Simulation summary

NbS6SbSr (#149), -3% uniaxial strain along [0001] by DFT-PBEsol (remark: doubtful) → density of electronic states g(E) within roughly 0.2 eV on either side of the Fermi level 0.170 states/eV per atom
epsilon-Fe2N-type CW2, -2.25% biaxial strain in the (0001) plane, other dimensions held by WC → density of electronic states g(E) within roughly 0.2 eV on either side of the Fermi level 0.563 states/eV per atom
Co3Ge2SiTi3 (#174), +3.6% uniaxial strain along [1-100], other dimensions held by DFT-PBEsol → density of electronic states g(E) within roughly 0.2 eV on either side of the Fermi level 0.840 states/eV per atom, total energy per atom referenced to zero strain 15.03 meV/atom, axial stress under uniaxial loading (tensile positive) 9.710 GPa
Co3GeSi2Ti3 (#174), -2.4% uniaxial strain along [1-100] by DFT (LDA) → density of electronic states g(E) within roughly 0.2 eV on either side of the Fermi level 0.700 states/eV per atom, total energy per atom referenced to zero strain 5.836 meV/atom, axial stress under uniaxial loading (tensile positive) -6.502 GPa
ordered Cd0.5Zn0.5O (#123) by r2SCAN+rVV10 → density of electronic states g(E) within roughly 0.2 eV on either side of the Fermi level 0.061 states/eV per atom
TiIrSi4 (Amm2) by DFT (LDA) → density of electronic states g(E) within roughly 0.2 eV on either side of the Fermi level 0.465 states/eV per atom
CHfN4Zr4 (#166), +1.5% uniaxial strain along [0001] by DFT (LDA) → density of electronic states g(E) within roughly 0.2 eV on either side of the Fermi level 0.298 states/eV per atom, total energy per atom referenced to zero strain 2.755 meV/atom, axial stress under uniaxial loading (tensile positive) 5.212 GPa
NiAs-type SbTi (#194) by DFT-PBE → density of electronic states g(E) within roughly 0.2 eV on either side of the Fermi level 0.879 states/eV per atom
VTiGe2 (Cmmm), on the lattice of HfTiGe2 by DFT-PBE → density of electronic states g(E) within roughly 0.2 eV on either side of the Fermi level 0.910 states/eV per atom, mean Fermi velocity ⟨vF⟩ 2.559 10⁵ m/s
O6RuSr2Ti (#87), +2.4% biaxial strain in the (001) plane by rev-vdW-DF2 → density of electronic states g(E) within roughly 0.2 eV on either side of the Fermi level 0.284 states/eV per atom, spin polarisation of the electronic states near the Fermi level -62.95 %, largest atomic spin magnetic moment 1.369 Bohr magnetons
CoFe (#38) by optB88-vdW → density of electronic states g(E) within roughly 0.2 eV on either side of the Fermi level 0.948 states/eV per atom, spin polarisation of the electronic states near the Fermi level -63.05 %, largest atomic spin magnetic moment 2.617 Bohr magnetons [observed: CoFe (Pm-3m): ordered moment 2.9 μB (for Fe, ordered alloy, neutron diffraction and magnetometer)]
SeTa3Te5 (#8), on the lattice of Ir3Te5Se by DFT (r2SCAN) → density of electronic states g(E) within roughly 0.2 eV on either side of the Fermi level 0.553 states/eV per atom
fcc Co by DFT-PBE → density of electronic states g(E) within roughly 0.2 eV on either side of the Fermi level 1.089 states/eV per atom, mean Fermi velocity ⟨vF⟩ 3.890 10⁵ m/s, largest atomic spin magnetic moment 1.657 Bohr magnetons [observed: Co (cubic close-packed (fcc), nanocrystalline, Fm-3m): ordered moment 1.8 μB (film, 21.6 nm, for Co, 300 K, SQUID magnetometry)]
GePb3Si6 (#160), on the lattice of Sn3GeSi6 by DFT-PBEsol → density of electronic states g(E) within roughly 0.2 eV on either side of the Fermi level 0.148 states/eV per atom
NbO4Ti (#65), +3% shear strain between [001] and [010] by DFT-PBEsol → density of electronic states g(E) within roughly 0.2 eV on either side of the Fermi level 0.569 states/eV per atom, total energy per atom referenced to zero strain 3.054 meV/atom, shear stress τ 2.962 GPa
AuBiNiSn (#156) by DFT-PBE → density of electronic states g(E) within roughly 0.2 eV on either side of the Fermi level 0.517 states/eV per atom
WAsBr, sheet, -1% biaxial strain in its plane by DFT (LDA) → density of electronic states g(E) within roughly 0.2 eV on either side of the Fermi level 0.222 states/eV per atom
Eu3FeO (Pm-3m), -2% biaxial strain in the (110) plane by DFT-PBEsol (remark: doubtful) → density of electronic states g(E) within roughly 0.2 eV on either side of the Fermi level 2.522 states/eV per atom, spin polarisation of the electronic states near the Fermi level 14.64 %
C4NbZr3 (#166), +0.5% biaxial strain in the (0001) plane by DFT-PBE → density of electronic states g(E) within roughly 0.2 eV on either side of the Fermi level 0.273 states/eV per atom, total energy per atom referenced to zero strain 0.930 meV/atom, average in-plane normal stress (+ tensile, − compressive) 2.517 GPa
FeMnO6P2 (#8) by PBEsol+U (remark: doubtful) → density of electronic states g(E) within roughly 0.2 eV on either side of the Fermi level 0.091 states/eV per atom, spin polarisation of the electronic states near the Fermi level -17.16 %
Co3Cu (#139), +1.6% biaxial strain in the (110) plane, other dimensions held by DFT-PBEsol → density of electronic states g(E) within roughly 0.2 eV on either side of the Fermi level 1.287 states/eV per atom, mean Fermi velocity ⟨vF⟩ 2.469 10⁵ m/s, spin polarisation of the electronic states near the Fermi level -74.66 %, largest atomic spin magnetic moment 1.742 Bohr magnetons, average in-plane normal stress (+ tensile, − compressive) 7.452 GPa
PtSi4Zr (#38) by DFT-PBEsol → density of electronic states g(E) within roughly 0.2 eV on either side of the Fermi level 0.469 states/eV per atom
AlNb3 (#166), on the lattice of AlMo3 by BLYP → density of electronic states g(E) within roughly 0.2 eV on either side of the Fermi level 0.732 states/eV per atom, mean Fermi velocity ⟨vF⟩ 4.951 10⁵ m/s
AlC2MgNi6 (#123), +3% biaxial strain in the (001) plane by DFT-PBE → density of electronic states g(E) within roughly 0.2 eV on either side of the Fermi level 0.570 states/eV per atom, total energy per atom referenced to zero strain 20.89 meV/atom, average in-plane normal stress (+ tensile, − compressive) 9.550 GPa
AgTa2 (#65), on the lattice of Mo2Ag by DFT (r2SCAN) → density of electronic states g(E) within roughly 0.2 eV on either side of the Fermi level 0.707 states/eV per atom
LaNi2O6Y (#123) by DFT-PBEsol → density of electronic states g(E) within roughly 0.2 eV on either side of the Fermi level 0.302 states/eV per atom
Co6MoTa (#123) by DFT (r2SCAN) → density of electronic states g(E) within roughly 0.2 eV on either side of the Fermi level 0.829 states/eV per atom
BiCr2P (#187) by r2SCAN+rVV10 → density of electronic states g(E) within roughly 0.2 eV on either side of the Fermi level 0.474 states/eV per atom, mean Fermi velocity ⟨vF⟩ 4.082 10⁵ m/s, spin polarisation of the electronic states near the Fermi level 12.65 %, largest atomic spin magnetic moment 3.365 Bohr magnetons
MoN (P63mc), started as wurtzite by DFT (LDA) → density of electronic states g(E) within roughly 0.2 eV on either side of the Fermi level 0.627 states/eV per atom, mean Fermi velocity ⟨vF⟩ 3.376 10⁵ m/s
As3Ga4N (#65), at 8 GPa by DFT (LDA) → density of electronic states g(E) within roughly 0.2 eV on either side of the Fermi level 0.335 states/eV per atom
CMoNTi2W (#44) by optB88-vdW → density of electronic states g(E) within roughly 0.2 eV on either side of the Fermi level 0.820 states/eV per atom
C4HfNb2Ta (#65), at 1.5 GPa by DFT-PBEsol → density of electronic states g(E) within roughly 0.2 eV on either side of the Fermi level 0.330 states/eV per atom